* NiMn (space group R-3m, No. 166), under biaxial strain of +1.5% in the (0001) plane: DFT (LDA) volume 10.2 Å³/atom; vs lab value: unstrained NiMn (P4/mmm): volume 11.89 Å³/atom (diffraction)
* face-centered cubic elemental erbium, [001] axis strained uniaxially by -1.6%: MACE-MPA-0 (machine-learned potential) energy relative to the unstrained cell 1.113 meV/atom, uniaxial stress, positive in tension -0.727 GPa
* Zr6FeTe2 (space group P-62m), -1.5% biaxial strain in the (0001) plane: PET-OMat-S (machine-learned potential) volume 21.1 Å³/atom
* WCrO<sub>6</sub> (space group P4/mmm, No. 123), at a pressure of 12 GPa: DFT-PBE density of states within about 0.2 eV of the Fermi level 0.384 states/eV per atom